First-principles data

Task: estimate the rVV10 result for Sn2Ge2SSe3 (space group Pm) (+2.25% [001]/[100] shear strain).
Answer: conduction-band effective mass 0.33 m0

Q: What does PBE give for AlInGa4N6 (space group Cm)?
A: The conduction-band effective mass is 0.16 m0.

Q: What does LDA give for Ruddlesden-Popper Ba2ZrS4 (+1% biaxial strain parallel to (001), zero out-of-plane strain)?
A: The lowest zone-center optical phonon frequency (negative if imaginary) is -39.70 cm⁻¹.

Q: What does PBEsol give for ordered Hf0.5Ti0.5Si (space group P21/m) ((001) biaxial strain, ε = -1.2%)?
A: The density of states N(E) averaged over approximately EF ± 0.2 eV is 0.275 states/eV per atom, the strain-induced change in total energy is 4.371 meV atom⁻¹ and the mean in-plane stress σ∥ (positive = tensile) is -3.571 GPa.

Task: estimate the PBEsol result for ordered Hf0.5Zr0.5O2 (space group Pc) ((001) biaxial strain, ε = -0.5%).
Answer: mean atomic volume 11.0 Å3/atom

Q: What does PET-OMat-S (machine-learned potential) give for Lu2Pd2Sn (space group P4/mbm)?
A: The mean atomic volume is 21.1 Å3/atom.

Task: estimate the LDA result for K2Sn2AsSb (space group P3m1) (+1% [1-100] uniaxial strain).
Answer: theoretical Eg 0.24 eV

Experimentally, Ge0.875Sn0.125 (alloy, diamond cubic, biaxially strained, Fd-3m) has a highest zone-centre phonon of 295 cm⁻¹ (film, 125 K, Raman spectroscopy).
Task: estimate the SevenNet-l3i5 (machine-learned potential) result for Ge7Sn (space group P3m1) (+3% biaxial strain in the (0001) plane, other dimensions held) (remark: without LO-TO splitting).
Answer: highest phonon wavenumber at q = 0 (without LO–TO splitting) 217 cm⁻¹